Calculated properties

[HSE] CN in #58, +0.5% strain applied along the [010] axis: a-axis length = 3.906 Å, unit-cell edge length b = 5.289 Å, c = 2.356 Å, ρ = 3.550 g/cc, average distance from each atom to its closest neighbor = 1.423 Å, shortest C–neighbor distance in the first coordination shell = 1.423 Å [observed: CN (Pnnm): a = 3.935 Å (single crystal, synchrotron single-crystal XRD, on the paper's own axes)]
[HSE] Ga2S3 in #60: a-axis length = 9.071 Å, unit-cell edge length b = 6.128 Å, c = 6.337 Å, ρ = 4.443 g/cc, average distance from each atom to its closest neighbor = 2.389 Å [observed: Ga2S3 (Cc): density = 3.7 g/cm³]
[r²SCAN] ordered ZnS0.5Se0.25Te0.25 in #6, +1.6% strain applied along the [100] axis: a-axis length = 6.642 Å, unit-cell edge length b = 3.974 Å, c = 6.866 Å, ρ = 4.877 g/cc, average distance from each atom to its closest neighbor = 2.398 Å, shortest Te–neighbor distance in the first coordination shell = 2.581 Å
[r²SCAN] LiAgNaSb in #186, (0001)-plane biaxial strain: -1%: a-axis length = 4.760 Å, c = 8.819 Å, ρ = 4.982 g/cc, average distance from each atom to its closest neighbor = 2.851 Å, shortest Na–neighbor distance in the first coordination shell = 2.907 Å, d_max from Na to its first coordination shell = 3.663 Å
[r²SCAN] KCN in #62: a-axis length = 10.62 Å, unit-cell edge length b = 5.061 Å, c = 8.793 Å, ρ = 0.915 g/cc, average distance from each atom to its closest neighbor = 1.713 Å, average nearest-neighbor distance around K (CN = 4) = 2.839 Å [observed: KCN (cubic, Fm-3m): density = 1.56 g/cm³ (298 K)]
[HSE] ordered In0.8Al0.2P0.2As0.8 in #44: a-axis length = 4.225 Å, unit-cell edge length b = 4.225 Å, c = 29.93 Å, ρ = 5.079 g/cc, average distance from each atom to its closest neighbor = 2.569 Å, shortest As–neighbor distance in the first coordination shell = 2.495 Å
[r²SCAN] ordered Sn0.25Ge0.75 in #156: a-axis length = 4.162 Å, c = 6.882 Å, ρ = 5.415 g/cc, average distance from each atom to its closest neighbor = 2.515 Å, shortest Sn–neighbor distance in the first coordination shell = 2.592 Å, d_max from Sn to its first coordination shell = 2.661 Å
[rVV10] Zr2TiS2Se4 in #12, (010)-plane biaxial strain: +0.75%: a-axis length = 13.74 Å, unit-cell edge length b = 3.702 Å, c = 8.877 Å, ρ = 4.649 g/cc, average distance from each atom to its closest neighbor = 2.595 Å, shortest Zr–neighbor distance in the first coordination shell = 2.571 Å
[rVV10] I2Cl in #5: a-axis length = 6.970 Å, unit-cell edge length b = 5.164 Å, c = 12.67 Å, ρ = 4.303 g/cc, average distance from each atom to its closest neighbor = 2.691 Å, average nearest-neighbor distance around Cl (CN = 2) = 2.657 Å
[r²SCAN] Ca2AuBi in Immm: a-axis length = 5.356 Å, unit-cell edge length b = 5.357 Å, c = 7.575 Å, ρ = 7.427 g/cc, average distance from each atom to its closest neighbor = 3.280 Å, average nearest-neighbor distance around Au (CN = 8) = 3.280 Å
[r²SCAN+D3(BJ)] GaAlMg3Se6 in #160, +1.5% strain applied along the [1-100] axis: a-axis length = 4.015 Å, c = 57.79 Å, ρ = 4.016 g/cc, average distance from each atom to its closest neighbor = 2.507 Å, shortest Al–neighbor distance in the first coordination shell = 2.608 Å, d_max from Al to its first coordination shell = 2.715 Å
[r²SCAN] Sn2Sc6SiTe3 in #12, 2 GPa: a-axis length = 7.057 Å, unit-cell edge length b = 12.21 Å, c = 7.147 Å, ρ = 5.245 g/cc, average distance from each atom to its closest neighbor = 2.803 Å, shortest Sn–neighbor distance in the first coordination shell = 2.857 Å
[r²SCAN] InAu3Sc4 in #166, 3 GPa: a-axis length = 4.797 Å, c = 23.53 Å, ρ = 9.409 g/cc, average distance from each atom to its closest neighbor = 2.861 Å, shortest In–neighbor distance in the first coordination shell = 2.987 Å, d_max from In to its first coordination shell = 3.275 Å
[GGA-PBEsol] layered antiperovskite Li7O2Br3 in I4/mmm: a-axis length = 3.914 Å, c = 21.39 Å, ρ = 3.247 g/cc, average distance from each atom to its closest neighbor = 2.140 Å [observed: a = 4.035, c = 21.61 Å (diffraction)]
[r²SCAN] SnMnF6 in #148 (remark: not the ground state; doubtful: two programs disagree under PBEsol): a-axis length = 5.295 Å [observed: a = 5.41, c = 14.13 Å (powder, uncertain last digit)]
[r²SCAN+rVV10] TaHfTiSe6 in #156: a-axis length = 3.599 Å, c = 18.53 Å, ρ = 7.040 g/cc, average distance from each atom to its closest neighbor = 2.604 Å
[r²SCAN] In3AlN2SbP in Cm: a-axis length = 14.21 Å, unit-cell edge length b = 3.926 Å, c = 6.708 Å, ρ = 5.531 g/cc, average distance from each atom to its closest neighbor = 2.196 Å, β (conventional cell) = 117.6 °
[GGA-PBEsol] Ni2SmP2 in #69: a-axis length = 5.469 Å, unit-cell edge length b = 5.475 Å, c = 9.395 Å, ρ = 7.785 g/cc, average distance from each atom to its closest neighbor = 2.404 Å
[r²SCAN] Al3Ru2 in #139, (110)-plane biaxial strain: -1.5%: a-axis length = 3.069 Å, c = 14.05 Å, ρ = 7.104 g/cc, average distance from each atom to its closest neighbor = 2.506 Å, shortest Ru–neighbor distance in the first coordination shell = 2.479 Å, d_max from Ru to its first coordination shell = 3.069 Å
[r²SCAN+rVV10] ordered TiS0.5Se0.5Te in #156: a-axis length = 3.616 Å, c = 12.85 Å, ρ = 5.270 g/cc, average distance from each atom to its closest neighbor = 2.574 Å, shortest S–neighbor distance in the first coordination shell = 2.408 Å, d_max from S to its first coordination shell = 2.408 Å
[r²SCAN] La2O3 in #167: a-axis length = 6.251 Å, c = 15.63 Å, ρ = 6.138 g/cc, average distance from each atom to its closest neighbor = 2.401 Å [observed: La2O3 (P-3m1): density = 6.51 g/cm³ (approximate)]
[HSE06+D3] BeS in P-3m1, -3% biaxial strain in the (0001) plane: a-axis length = 3.340 Å, c = 6.185 Å, ρ = 2.283 g/cc, average distance from each atom to its closest neighbor = 2.033 Å, shortest Be–neighbor distance in the first coordination shell = 2.033 Å, d_max from Be to its first coordination shell = 2.187 Å [observed: unstrained BeS (ZnS type, F-43m): density = 2.36 g/cm³]
[r²SCAN] ordered Cs1.5Rb0.5PdTe2 in #5, 2 GPa: a-axis length = 9.051 Å, unit-cell edge length b = 10.87 Å, c = 8.050 Å, ρ = 5.657 g/cc, average distance from each atom to its closest neighbor = 3.072 Å, shortest Pd–neighbor distance in the first coordination shell = 2.645 Å
[r²SCAN] RhTa5 in #123: a-axis length = 3.254 Å, c = 9.781 Å, ρ = 16.16 g/cc, average distance from each atom to its closest neighbor = 2.810 Å, average nearest-neighbor distance around Rh (CN = 8) = 2.783 Å
[r²SCAN] Al2AuBaGe in #107: a-axis length = 4.443 Å, c = 11.38 Å, ρ = 6.814 g/cc, average distance from each atom to its closest neighbor = 2.758 Å
[r²SCAN] PdPtTiMg in #216: a-axis length = 6.293 Å, ρ = 9.962 g/cc, average distance from each atom to its closest neighbor = 2.725 Å
[r²SCAN] Pd2AgZn in Fm-3m, at 16 GPa: a-axis length = 6.045 Å, ρ = 11.61 g/cc, average distance from each atom to its closest neighbor = 2.618 Å
[r²SCAN] YScIn2N4 in P2/m, +1.2% biaxial strain in the (001) plane: a-axis length = 5.715 Å, unit-cell edge length b = 3.387 Å, c = 5.772 Å, ρ = 6.651 g/cc, average distance from each atom to its closest neighbor = 2.334 Å, shortest N–neighbor distance in the first coordination shell = 2.306 Å
[r²SCAN] Pt2CuAl in Pmmm: a-axis length = 2.842 Å, unit-cell edge length b = 3.423 Å, c = 5.654 Å, ρ = 14.51 g/cc, average distance from each atom to its closest neighbor = 2.633 Å
[HSE] wurtzite-kesterite ZnAg2SiS4, -2% strain applied along the [001] axis: a-axis length = 6.424 Å, unit-cell edge length b = 6.651 Å, c = 10.00 Å, ρ = 4.319 g/cc, average distance from each atom to its closest neighbor = 2.261 Å, shortest Ag–neighbor distance in the first coordination shell = 2.531 Å [observed: unstrained ZnAg2SiS4 (monoclinic, Pc): density = 4.366 g/cm³ (calculated from X-ray cell)]
[GGA-PBEsol] AuPt4 in #12: a-axis length = 4.806 Å, unit-cell edge length b = 2.780 Å, c = 11.63 Å, ρ = 21.08 g/cc, average distance from each atom to its closest neighbor = 2.773 Å, average nearest-neighbor distance around Au (CN = 12) = 2.816 Å
[HSE] ordered CdS0.25Se0.75 in #160, (0001)-plane biaxial strain: +1%: a-axis length = 4.340 Å, c = 41.81 Å, ρ = 5.250 g/cc, average distance from each atom to its closest neighbor = 2.626 Å, shortest Se–neighbor distance in the first coordination shell = 2.658 Å, d_max from Se to its first coordination shell = 2.665 Å